Simulation summary

Compound	Space group	Case	Theory	Remark	Result	experiment
HgBa₂S₃	Pnma	P_S defect (site 3 of 3), 8.33% P-doped	TASK	-	calculated highest occupied to lowest unoccupied eigenvalue gap 0.000 eV	-
ZrFeSb	P63mc	(11-20) surface, 6.5 Å film	DFT (r2SCAN)	-	magnetization M 0.66 Bohr magnetons per atom	-
InRuZrSc	P4mm	Nb_Sc defect, on 1 of 8 sublattice sites	hybrid DFT (HSE06)	-	calculated highest occupied to lowest unoccupied eigenvalue gap 0.000 eV	-
Zr8N3O2	C2/m	(110) surface, 5.5 Å film	hybrid DFT (HSE06)	doubtful: it includes the strain energy of another functional's geometry	E_surf 1.87 J m⁻²	-
W₂TaHfSi₂	Fmm2	(110) surface, d_slab = 8.7 Å	AM05	-	density of states N(E) averaged over approximately EF ± 0.2 eV 0.792 states/eV per atom	-
LaAlWO6	P312	-	DFT-PBEsol	-	bulk modulus K 149 GPa	-
Fe₂Sr₃O₄Cl₂	I4/mmm	Vac_Fe (q = 0) defect, 33-atom supercell, referenced to the pure elements	DFT-PBEsol	-	E_f -0.43 eV	-
AlLa	Cmcm	Ga_Al defect (10-fold site), on 1 of 16 sublattice sites	DFT (r2SCAN)	-	energy of substitution -0.46 eV	-
ferroelectric LiNbO3	R3c	-	DFT-PBEsol	-	volume per atom 10.5 A^3/atom	volume = 10.62 Å³/atom (293 K, diffraction)
GaB3N3P	P3m1	S substituting for N (next to 1 B), 16.7% S	r2SCAN+rVV10	-	calculated highest occupied to lowest unoccupied eigenvalue gap 0.000 eV	-
Y₂CuGeBi	P6₃/mmc	-	TASK	-	density of states N(E) averaged over approximately EF ± 0.4 eV 0.169 states/eV per atom	-
Au2AgInSb	P3m1	-	OFR2	-	density of states N(E) averaged over approximately EF ± 0.4 eV 0.385 states/eV per atom	-
Sr2Pt3Ga4Sn	P-4m2	neutral Pt vacancy (5-fold site), 30-atom cell, from the pure elements	SOGGA	doubtful: it includes the strain energy of another functional's geometry	E_f 2.20 eV	-
AlInPSb	Cc	(010) surface, d_slab = 4.2 Å	TASK	-	electron affinity 3.14 eV	-
Ga₃Pd₂RhMg₃	P6̄2m	-	AM05	-	density of states N(E) averaged over approximately EF ± 0.4 eV 0.416 states/eV per atom	-
PbCoIrO₆	P312	Oᵢ (q = 0) defect, 27-atom supercell	DFT (r2SCAN)	-	density of states N(E) averaged over approximately EF ± 0.4 eV 0.405 states/eV per atom; spin polarisation of the electronic states near the Fermi level -0.62 %; highest spin moment of any atom 0.898 μ_B	-
LaIrSn	P-62m	(10-10) surface, 12.9 Å film	hybrid DFT (HSE06)	-	calculated energy band gap 0.00 eV	-
cinnabar-type CdTe	P3121	Mo substituting for Cd, 1 in 12	optB88-vdW	doubtful: the moment doesn't fit the electron count, so bands are partly filled on this k-mesh	calculated highest occupied to lowest unoccupied eigenvalue gap 0.000 eV	-
hexagonal TbH₃O₃	P6₃/m	(0001) surface, d_slab = 7.0 Å	DFT (r2SCAN)	-	electron affinity 1.73 eV	-
delafossite InAgO₂	-	Re_In defect, on 1 of 7 sublattice sites	DFT (LDA)	doubtful: it includes the strain energy of another functional's geometry	energy of substitution 2.46 eV	-
Hf2GaAs3	P-4m2	Al substituting for Ga, 1 in 8	hybrid DFT (HSE06)	doubtful: it includes the strain energy of another functional's geometry	energy of substitution -0.09 eV	-
HgCd₃S₂Te₂	P3m1	(112̄0) surface, d_slab = 8.7 Å	hybrid DFT (HSE06)	-	calculated energy band gap 2.07 eV	-
InPO4	I-4	-	MACE-MPA-0 (machine-learned potential)	-	enthalpy of formation -2.15 eV per atom	-
PdPtHfMg	F4̄3m	-	DFT (r2SCAN)	-	lattice parameter along the a axis 6.472 Å	-
CuNb₄Si	P4/mcc	-	DFT (r2SCAN)	-	lattice parameter along the a axis 6.216 Å; length of lattice vector c 5.019 Å	-
Si₄CSn₃	Cm	-	DFT (LDA)	-	volume per atom 19.7 A^3/atom	-
CaZrIr4Si4	P4/mmm	Ge substituting for Si (site 2 of 2), 1 in 16	DFT-PBEsol	-	density of states N(E) averaged over approximately EF ± 0.4 eV 0.308 states/eV per atom	-
Ga₅Mg₆N	R3̄c	Mgᵢ (q = 0) defect, 24-atom supercell, referenced to the pure elements	GAM	doubtful: it includes the strain energy of another functional's geometry	E_f 1.08 eV	-
W₃IrZrHf	R3m	-	optB88-vdW	doubtful: the cell and its end members may not have kept one structure	energy of mixing ΔE_mix (reference states: HfZrW₄ and HfZrIr₄, both in space group F4̄3m) -19.46 meV/atom	-
SnTi₂	P6₃/mmc	-	optB88-vdW	-	density of states N(E) averaged over approximately EF ± 0.4 eV 0.939 states/eV per atom	-
Al₂TaTi₃C₂	P3m1	-	DFT (r2SCAN)	-	lattice parameter along the a axis 3.052 Å; length of lattice vector c 13.81 Å; crystallographic density Dx 5.999 g/cm³; mean nearest-neighbor separation 2.304 Å; shortest interatomic contact 2.098 Å	-
andalusite (Al₂SiO₅)	-	Fe_Al defect (5-fold site), on 1 of 16 sublattice sites	MS-PBEl	-	total spin moment per cell 2.999 μ_B; highest spin moment of any atom 2.703 μ_B	-